formula  space group  case  experiment  functional  result
AlVBO5  Pnnm  -  -  r2SCAN+U  density 3.53 g/cm³; energy above competing phases 74 meV/atom
ScNb3Fe3CoAl16  P4mm  -  -  r²SCAN  bulk modulus 126 GPa
Cu2Te  Pbcm  no spin  -  r2SCAN+rVV10  volume 17 Å³/atom
RhTi4N3  P63/mmc  -  -  GGA-PBEsol  volume 11 Å³/atom
MgB2O4 (magnesium metaborate)  #97  -  -  r²SCAN  bulk modulus 139 GPa
MgPd4Pt35  I4/m  -  -  r²SCAN  volume 15 Å³/atom
rocksalt lithium bromide  #225  type: zinc blende  -  the RPA on a second structure type (on r2SCAN's orbitals)  relative energy of the zinc-blende form by the RPA 3 meV per atom; absolute RPA energy difference from the zinc-blende form 3 meV per atom
LiInTe2  P-4m2  -  -  r2SCAN+rVV10  shear modulus 12 GPa; Young's modulus 32 GPa
LaYNiS5  #14  -  -  r2SCAN+rVV10  calculated least direct gap 0.71 eV
anti-CdCl2-type cesium oxide  -  -  volume = 33.10 Å³/atom (diffraction)  SCAN  volume 34 Å³/atom
Ba3Zn2O5  #15  -  -  r²SCAN  density 5.85 g/cm³; energy above competing phases 20 meV/atom; cohesive energy 4.68 eV/atom
Zr2Mn3Ga  #166  -  -  r²SCAN  largest atomic moment 3.46 μB; magnetisation 0.00 T; size of the spin polarisation at Fermi level 0.00 %; lead of parallel spins over the best other order -55 meV per magnetic atom
Bi14Mo5O36  C2  -  -  r2SCAN+rVV10  bulk modulus 74 GPa
Sr2Pb2MnFeTaWO12  #9  (100) face  -  r²SCAN  surface energy 0.8 J/m2
B6O  R-3m  -  -  r²SCAN  magnetic moment 0.0 μB/atom
MgZn2GaN3  P63mc  -  -  r²SCAN  density 5.40 g/cm³; energy above competing phases 41 meV/atom; cohesive energy 3.52 eV/atom
LiAlCr4S8  #216  -  -  r²SCAN  bulk modulus 83 GPa
ZrFe2Ge2  #139  -  -  r²SCAN  volume 15 Å³/atom
ScF3 (scandium fluoride)  #182  -  ScF3 (Pm-3m): density = 2.53 g/cm³ (293 K), cohesive energy = 5.86 eV per atom (heats of formation)  r²SCAN  density 2.98 g/cm³; energy above competing phases 10 meV/atom; cohesive energy 5.91 eV/atom
ScP3N6  #2  non-spin-polarized  -  r2SCAN+rVV10  volume 11 Å³/atom
ZrZnBi2  #129  -  -  r2SCAN+rVV10  magnetic moment 0.0 μB/atom
LaPtPO  #194  -  -  r2SCAN+rVV10  volume 19 Å³/atom
CaZrSe3 (calcium zirconium selenide)  #62  -  -  r²SCAN  volume 28 Å³/atom
HfSbSiSe6  Cm  -  -  r2SCAN+rVV10  calculated band gap 1.0 eV
Ta2MnB2  #127  -  -  r²SCAN  magnetic moment 0.0 μB/atom
Sc2B3N5  #4  -  -  r²SCAN  volume 10 Å³/atom
Nb3Mn  #223  -  -  r²SCAN  largest atomic moment 3.40 μB; magnetisation 0.33 T; size of the spin polarisation at Fermi level 15 %; lead of parallel spins over the best other order 94 meV per magnetic atom
NaF3  #166  -  -  r²SCAN  formation energy -1.5 eV/atom
Ba5CuC2O2  P2/m  -  -  r²SCAN  formation energy -1.1 eV/atom
BN (boron nitride)  #194  -  density = 2.28 g/cm³ (hexagonal, theoretical (X-ray) density), cohesive energy = 6.6 eV per atom (hexagonal)  r²SCAN  density 2.21 g/cm³; cohesive energy 6.87 eV/atom
Heusler compound Ru2CrSi  -  -  -  r²SCAN  volume 13 Å³/atom
BaMgTe2  Fdd2  -  -  HSE06  volume 38 Å³/atom